Simulation summary

rutile GeO2 by PET-OMAD-S+D3(BJ) (machine-learned potential) → volume 9.3 Å³/atom [experiment: volume = 9.22 Å³/atom (diffraction)]
WMoS2Se2 (space group P3m1, #156), biaxial ε_∥ = -4.5%, (0001) plane by PBE+D3(BJ) → lowest optical phonon at the zone centre (negative if imaginary) 33.83 cm⁻¹, mean electronic relative permittivity 13.37, long-wavelength refractive index (mean over directions) 3.656
Nb3Mo3CoAg (space group R3, #146), biaxial ε_∥ = +1.5%, (0001) plane by DFT-PBE → lattice constant a 7.256 Å, lattice constant c 8.632 Å, density 9.282 g/cm³, mean distance to the nearest neighbour 2.555 Å, shortest distance from Ag to its first shell of neighbours 2.840 Å, longest distance from Ag to its first shell of neighbours 2.880 Å
B2 NiGa by DFT-r2SCAN → density of states within about 0.2 eV of the Fermi level 0.408 states/eV per atom, shear modulus (Hill average) 50.40 GPa, Young's modulus (Hill average) 138.0 GPa, elastic constant C11 199.6 GPa, elastic constant C12 163.0 GPa, elastic constant C44 96.44 GPa
Pr2Mn3Sb3O14 (space group C2/m) by PBE+U → volume 12.9 Å³/atom
NaLiFeF5 (space group P-1, #2) by PBE+U → largest spin moment on one atom 4.430 μB
LiBaBi (space group P-6m2, #187) by PW91 → volume 33.9 Å³/atom
ordered Ge1.5Si1.5N4 (space group Pm, #6), +2.25% biaxial (001) strain at constant perpendicular cell length by DFT-PBEsol (remark: doubtful) → energy relative to the unstrained cell 17.26 meV/atom